crystal & symmetry & case & theory & volume [Å³/atom] & lab value \\
\hline
LiCoO2 & P63mc & NM calculation & r2SCAN+U & 8.6 & LiCoO2 (R-3m): volume 8.04 Å³/atom (298 K, diffraction) \\
SnPdAc & #187 & - & r²SCAN & 27.6 & - \\